PBE+D3(BJ) run on ε-GaSe, isolated sheet, 4L finished: calculated lowest direct band-gap energy E_dir = 1.122 eV [measured: bulk GaSe (2H epsilon layered hexagonal, P-6m2): smallest direct gap = 2.02 eV (300 K, optical absorption)]
PBEsol run on Pb3CdSn2TeSe5 [No. 65] finished: D(E) averaged from about 0.4 eV below to about 0.4 eV above EF = 0.091 states/eV per atom
PBEsol run on In2GaAs2Sb [No. 156], (11-20) face, d_slab = 6.5 Å finished: surface energy γ = 0.49 J/m^2
PBEsol run on B20 MnSi [P213], (001) surface, 4.5 Å film finished: surface energy γ = 2.45 J/m^2
PBE run on orthorhombic CsPbBr3, (010) face, d_slab = 6.8 Å finished: conduction band minimum below the vacuum level = 2.38 eV
WC run on Ni [Fm-3m], (001) surface, 5.3 Å film (remark: doubtful) finished: DOS at the Fermi level = 1.710 states/eV per atom
PBEsol run on Ni2In3 [No. 164], neutral Ni vacancy (V_Ni), 30-atom supercell finished: D(E) averaged from about 0.4 eV below to about 0.4 eV above EF = 0.364 states/eV per atom
PBEsol run on Sc9Al2InN12 [No. 12] finished: reciprocal of the direction-averaged inverse hole effective mass = 0.573 m_e, Sc3InN4–Sc3AlN4 mixing energy (R-3m endmembers as reference) = 11.21 meV atom⁻¹
PBEsol run on Bi2Sb2SeTe5 [Cm], (010) surface, 8.6 Å film finished: mean nearest-neighbor separation = 2.799 angstrom, distance between the top and bottom atomic planes of the slab = 8.139 angstrom, minimum atomic pair distance r_min = 2.566 angstrom
PET-MAD-S 1.6 (machine-learned potential) run on WSO6 [R-3] finished: bulk elastic modulus = 128 GPa
LDA run on MgCdZn2O4 [No. 156] finished: elastic modulus C13 = 104.5 GPa, elastic modulus C33 = 215.8 GPa, elastic modulus C44 = 21.85 GPa
PBEsol run on TiRu2 [I41/amd], (001) surface, 17.6 Å film finished: vacuum work function = 4.69 eV
GW (G₀W₀@PBEsol) run on CaMgSe2 [P4/mmm] finished: calculated bandgap energy = 2.22 eV
PBEsol run on In5P3As2 [No. 119] finished: formation energy from the elements = -0.19 eV atom⁻¹
rSCAN run on NbAl [P-6m2] finished: D(E) averaged from about 0.2 eV below to about 0.2 eV above EF = 0.577 states/eV per atom, average Fermi velocity = 5.292 10⁵ m/s
r2SCAN+SOC run on Na2Au [No. 140], (101) face, d_slab = 10.9 Å (remark: doubtful: it includes the strain energy of another functional's geometry) finished: surface energy γ = 0.42 J/m^2